Calculations on LaSc3O6 (R3) with PBEsol (remark: without LO-TO splitting) yield a top zone-centre optical mode of 657 cm^-1.
With SevenNet-0 (machine-learned potential), we obtain for Si$_2$Ta (#70) (remark: without LO-TO splitting) a top zone-centre optical mode of 329 cm^-1.
Calculations on Bi$_2$Te$_3$ (#167) with PBEsol (remark: without LO-TO splitting) yield a top zone-centre optical mode of 125 cm^-1. In experiments on Bi2Te3 (rhombohedral, R-3m), the highest zone-centre phonon is 133 cm⁻¹ (300 K, Raman).
With rVV10, we obtain for Pt$_2$SSe$_5$Ta (#156) (remark: without LO-TO splitting) a top zone-centre optical mode of 301 cm^-1.